Calculated properties

[DFT (PBE)] ordered YIn0.5Ga0.5AlN3 (space group P1): computed width of the largest electronic gap close to E_F = 2.293 eV, computed occupied-unoccupied gap = 2.293 eV
[DFT (PBE)] SnSi3O8 (space group C2), neutral O vacancy (site 2 of 4), 24-atom cell: computed width of the largest electronic gap close to E_F = 3.444 eV, computed occupied-unoccupied gap = 3.444 eV
[HSE06+D3(BJ)] Mg3ZnO4 (space group R-3m): computed width of the largest electronic gap close to E_F = 5.444 eV, computed occupied-unoccupied gap = 5.444 eV
[HSE06@PBE] ordered W0.25Mo0.75S1.5Se0.5 (space group P-6m2), neutral W_Mo (site 1 of 2), 36 atoms/cell: computed width of the largest electronic gap close to E_F = 1.269 eV, computed occupied-unoccupied gap = 1.269 eV
[DFT (PBE)] NaLiAl2O4 (space group C2/m): computed width of the largest electronic gap close to E_F = 5.624 eV, computed occupied-unoccupied gap = 5.624 eV
[PBE0] ordered HgSe0.5Te0.5 (space group P3m1), Zn_Hg (next to 1 Se and 3 Te), 1/18 substitution: computed width of the largest electronic gap close to E_F = 0.927 eV, computed occupied-unoccupied gap = 0.927 eV
[DFT-LDA] SnZnSe2 (space group R3m): computed width of the largest electronic gap close to E_F = 0.378 eV, computed occupied-unoccupied gap = 0.378 eV
[DFT (PBE)] lanthanum yttrium scandium oxide LaY2ScO6 (space group R3), neutral Sc_Y (site 2 of 2), 40 atoms/cell: computed width of the largest electronic gap close to E_F = 4.234 eV, computed occupied-unoccupied gap = 4.234 eV
[DFT-LDA] scandium yttrium aluminum nitride Sc3YAl2N6 (space group Pmm2): computed width of the largest electronic gap close to E_F = 0.399 eV, computed occupied-unoccupied gap = 0.399 eV
[hybrid DFT (HSE06)] Bi2Sb2SeTe5 (space group Cm): computed width of the largest electronic gap close to E_F = 0.363 eV, computed occupied-unoccupied gap = 0.363 eV
[HSE06@PBE] hafnium zirconium tin sulfide Hf2Zr2SnS10 (space group P-3m1): computed width of the largest electronic gap close to E_F = 1.708 eV, computed occupied-unoccupied gap = 1.708 eV
[PBEsol+D3(BJ)] CdZnSeTe (space group Cm), neutral Zn vacancy, under +2.25% of biaxial strain in the (11-20) plane (on the ordered crystal's own axes), 32-atom cell: computed width of the largest electronic gap close to E_F = 0.369 eV, computed occupied-unoccupied gap = 0.000 eV
[HSE06@PBE] bismuth oxyselenide (Bi2O2Se) (space group I4/mmm), neutral V_O, 25 atoms/cell: computed width of the largest electronic gap close to E_F = 1.048 eV, computed occupied-unoccupied gap = 1.048 eV
[DFT (PBEsol)] BiSbSTe2, 2D sheet: computed width of the largest electronic gap close to E_F = 0.752 eV, computed occupied-unoccupied gap = 0.752 eV
[DFT (PBEsol)] rock salt calcium selenide, neutral V_Ca, 32 atoms/cell: computed width of the largest electronic gap close to E_F = 2.042 eV, computed occupied-unoccupied gap = 0.000 eV [lab value: undoped CaSe (Fm-3m): band gap 3.85 eV]
[HSE06@PBE] BiSbTe3 (space group P-1), neutral Bi_Sb, 30 atoms/cell: computed width of the largest electronic gap close to E_F = 0.499 eV, computed occupied-unoccupied gap = 0.499 eV